Calculated properties

Task: estimate the r2SCAN+rVV10 result for K2PbCl6 (space group Fm-3m).
Answer: calculated band gap 1.40 eV

Q: What does DD-r2SCANH with spin-orbit coupling give for BaMg4GeSb2 (space group P4/mmm)?
A: The calculated band gap is 0.78 eV.

Task: estimate the hybrid DFT (HSE06) result for NaMg2PCl2 (space group P-3m1).
Answer: calculated band gap 3.32 eV

Q: What does hybrid DFT (HSE06) give for trigonal lithium zinc oxide Li2ZnO2 (space group #154)?
A: The calculated band gap is 4.28 eV.

Q: What does hybrid DFT (HSE06) give for orthorhombic platinum ruthenium telluride PtRuTe4 (space group #31)?
A: The calculated band gap is 0.00 eV.

Q: What does r2SCAN+rVV10 give for tetragonal rubidium gold oxide RbAuO (space group #139)?
A: The calculated band gap is 1.76 eV.

Task: estimate the GW (G₀W₀@r2SCAN) result for monoclinic rubidium lanthanum fluoride Rb3LaF6 (space group #14).
Answer: calculated band gap 10.02 eV

Q: What does r2SCAN+D4 give for monoclinic P2O2Cl2F2 (space group #11)?
A: The calculated band gap is 4.62 eV.

Q: What does DFT (r2SCAN) give for Mo3Ni2N (space group P4132)?
A: The calculated band gap is 0.00 eV.

Q: What does hybrid DFT (HSE06) give for tetragonal Cs2SbBrCl4 (space group #107)?
A: The calculated band gap is 3.81 eV.

Task: estimate the evGW0 result for gamma-Li3PO4.
Answer: calculated band gap 10.16 eV
In the lab, it shows a band gap of 8.0 eV (γ, single crystal).

Task: estimate the DD-r2SCANH with spin-orbit coupling result for celestite (SrSO4).
Answer: calculated band gap 10.45 eV

Task: estimate the DFT-PBE result for SmScF6 (space group Imma) (remark: 4f levels left out).
Answer: calculated band gap 6.79 eV

Task: estimate the HSEsol result for monoclinic AgAlP2Se6 (space group #5).
Answer: calculated band gap 2.09 eV
As measured, AgAlP2Se6 (monoclinic) has a band gap of 2.42 eV.

Q: What does DFT-PBE give for hexagonal intermetallic ZrAuGa (space group #187)?
A: The calculated band gap is 0.00 eV.

Task: estimate the hybrid DFT (HSE06) result for orthorhombic HgTeS3 (space group #62).
Answer: calculated band gap 0.86 eV

Task: estimate the hybrid DFT (HSE06) result for rhombohedral TlIO3 (space group #160).
Answer: calculated band gap 3.67 eV

Task: estimate the rev-vdW-DF2 result for rhombohedral BaGeBr6 (space group #148).
Answer: calculated band gap 0.83 eV

Task: estimate the DFT (r2SCAN) result for AlZrF6 (space group P-1).
Answer: calculated band gap 1.09 eV

Task: estimate the hybrid DFT (HSE06) result for orthorhombic osmium iodide OsI3 (space group #59).
Answer: calculated band gap 1.08 eV

Q: What does r2SCAN+D4 give for P4S3I2 (space group Cm)?
A: The calculated band gap is 1.54 eV.

Q: What does HSEsol give for orthorhombic intermetallic CsLi2Bi (space group #59)?
A: The calculated band gap is 0.90 eV.

Q: What does DFT-PBEsol give for trigonal protactinium nitride PaN2 (space group #164)?
A: The calculated band gap is 0.91 eV.

Q: What does hybrid DFT (HSE06) give for rhombohedral BaHf(BO3)2 (space group #148)?
A: The calculated band gap is 6.61 eV.

Q: What does DFT (r2SCAN) give for tetragonal potassium titanium fluoride KTi2F9 (space group #123)?
A: The calculated band gap is 2.91 eV.

Task: estimate the hybrid DFT (HSE06) result for tetragonal TlSe.
Answer: calculated band gap 0.88 eV
Experimentally, TlSe (I4/mcm) has a band gap of 0.74 eV (298 K).

Q: What does hybrid DFT (HSE06) give for tetragonal barium gallium aluminum selenide BaGaAlSe4 (space group #82)?
A: The calculated band gap is 3.70 eV.

Q: What does DFT (r2SCAN) give for tetragonal tantalum molybdenum boride TaMo2B2 (space group #127)?
A: The calculated band gap is 0.00 eV.

Q: What does hybrid DFT (HSE06) give for monoclinic RbSbSe2 (space group #14)?
A: The calculated band gap is 1.89 eV.

Q: What does hybrid DFT (HSE06) give for hexagonal intermetallic LaAuPb (space group #194)?
A: The calculated band gap is 0.00 eV.

Task: estimate the DFT-PBE result for CaPdBi (space group Pnma).
Answer: calculated band gap 0.00 eV

Task: estimate the DFT (r2SCAN) result for rhombohedral Ca2BN2Cl (space group #166).
Answer: calculated band gap 3.54 eV
As measured, Ca2BN2Cl (Pnma) has a band gap of 3.99 eV (powder, diffuse reflectance).